Crystal & Symmetry & Case & Method & Atomic volume [Å3/atom] & observed \\
\hline
SbO2 & Pna21 & - & MACE-MPA-0 (machine-learned potential) & 13.7 & volume 12.90 Å³/atom (diffraction) \\
tetragonal ordered Ba$_{0.5}$Ca$_{0.5}$HfO$_3$ & P4/mmm & under 10 GPa pressure & SevenNet-l3i5 (machine-learned potential) & 13.6 & - \\
NaSb & P4/mmm & +2% biaxial strain in the (001) plane & DFT-PBEsol & 26.0 & unstrained NaSb (P21/c): volume 29.80 Å³/atom (diffraction) \\
R-niobia & C2/m & uniaxial strain ε = +1% along [010] & DFT-PBEsol & 14.0 & unstrained Nb2O5 (C2/m): volume 14.64 Å³/atom (diffraction) \\
tiemannite (mercuric selenide) & - & (111) biaxial strain, ε = -2.4% & r2SCAN+rVV10 & 28.5 & unstrained HgSe (F-43m): volume 28.07 Å³/atom (diffraction) \\
orthorhombic LiAlS$_2$ (lithium aluminum disulfide) & Pmmm & - & DFT-PBEsol & 21.0 & - \\
layered perovskite distrontium titanate & - & (110) biaxial strain, ε = -1% & DFT-PBE & 13.8 & unstrained Sr2TiO4 (I4/mmm): volume 13.58 Å³/atom (diffraction) \\
cubic BaSiSO$_6$ & F$\bar{4}$3m & - & DFT (r2SCAN) & 10.5 & - \\